Calculated properties

* tetragonal RbNaS [P4/nmm], Cd(Na), 1 in 8: PET-OMat-S (machine-learned potential) substitutional energy 1.71 eV
* monoclinic ZrPt2S2Se4 [Cm], two-dimensional structure, 2 layers: LDA (remark: doubtful) conduction band minimum below the vacuum level 5.09 eV
* tetragonal Y5PdIn4 [P4/mmm]: PBEsol volume 24.6 Å^3/atom
* WO3 [P-421m]: DSH computed widest band gap in the vicinity of the Fermi level 3.287 eV, computed energy of the lowest unoccupied state relative to the highest occupied state 3.287 eV [lab value: WO3 (monoclinic, P21/c): band gap 2.61 eV (powder, UV-vis diffuse reflectance)]
* hcp Cd [P6_3/mmc]: PBEsol (remark: doubtful: it relaxed to a cell whose proportions differ from the given one's by over 8%) D(E) averaged from about 0.4 eV below to about 0.4 eV above EF 0.360 states/eV per atom
* monoclinic CdZn3STe3 [Pm], Hg(Cd), 1 in 4: r2SCAN a-axis length 7.007 Å, b 4.285 Å, c lattice constant 7.384 Å, ⟨dNN⟩ (dopant site, 4-fold coordination) 2.734 Å, ΔV/V (per-atom volumes) 0.099 %
* beta-U2N3 (10-11) surface, 8.3 Å film: LDA D(E) averaged from about 0.2 eV below to about 0.2 eV above EF 1.664 states/eV per atom, spin polarization near EF 64.47 %, maximum local spin moment 1.131 μB
* α-PbO, Ti(Pb), 1 in 16: r²SCANh+SOC computed widest band gap in the vicinity of the Fermi level 1.744 eV, computed energy of the lowest unoccupied state relative to the highest occupied state 0.315 eV [lab value: undoped PbO (P4/nmm): band gap 1.94 eV (300 K, optical absorption)]